According to DFT-r2SCAN, Zr$_2$SnC MAX phase has a computed band gap E$_g$ of 0.0 eV.
According to r2SCAN+U, CaMnCrO$_4$ [Pc] has a computed band gap E$_g$ of 1.4 eV.
At the DFT-HSE06 level, Sr$_3$Ta$_2$O$_8$ [Pc] shows a computed band gap E$_g$ of 5.8 eV.
At the DFT-r2SCAN level, Sc6Cu3Ga [P4/nmm] shows a computed band gap E$_g$ of 0.0 eV.
At the DFT-HSE06 level, Ca$_2$NBr [R$\bar{3}$m] shows a computed band gap E$_g$ of 3.5 eV.
At the DFT-HSE06 level, Cs20Li2Ag8BiTa9Te40 [F222] shows a computed band gap E$_g$ of 1.0 eV.
At the DFT-HSE06 level, MgAlSbTe [Pc] shows a computed band gap E$_g$ of 2.4 eV.
According to DFT-HSE06, BiMg$_2$GaO$_6$ [R3] has a computed band gap E$_g$ of 3.3 eV.
According to HSE06 with spin-orbit coupling, ScMg$_2$BTe [P4/mmm] has a computed band gap E$_g$ of 0.0 eV.
According to DFT-HSE06, Bi$_4$O$_7$ [P$\bar{1}$] has a computed band gap E$_g$ of 2.4 eV. In experiments on Bi4O7 (P-1), the band gap is 1.82 eV (powder, UV-vis diffuse reflectance).
According to DFT-r2SCAN, Cs2PbW3O12 [P213] has a computed band gap E$_g$ of 3.0 eV.
According to DD-RSH-CAM with spin-orbit coupling, PbCd$_7$Cl$_{12}$F$_6$ [P312] has a computed band gap E$_g$ of 4.9 eV.
According to DD-r2SCANH with spin-orbit coupling, RbScO$_2$ [P6$_3$/mmc] has a computed band gap E$_g$ of 6.3 eV.
At the r2SCANh level, Sr23AgW7TcO48 [P-1] shows a computed band gap E$_g$ of 1.7 eV.
According to DFT-HSE06, LiRh$_4$In$_5$ [P4/m] has a computed band gap E$_g$ of 0.0 eV.
According to DFT-r2SCAN, Yb$_5$(PO$_4$)$_3$(OH) [P6$_3$] has a computed band gap E$_g$ of 0.1 eV.